revTPSS run on Na2IrO3 [C2/m] finished: a-axis lattice constant = 5.488 Å, b-axis lattice constant = 9.490 Å, lattice parameter c = 5.595 Å, lattice angle β = 109.48 degrees; vs observed: a = 5.43, b = 9.4, c = 5.61 Å (single crystal, single-crystal XRD, on the paper's own axes)
PBE+D3 run on zinc-blende magnesium sulfide finished: a-axis lattice constant = 5.627 Å; vs observed: a = 5.62 Å (zincblende)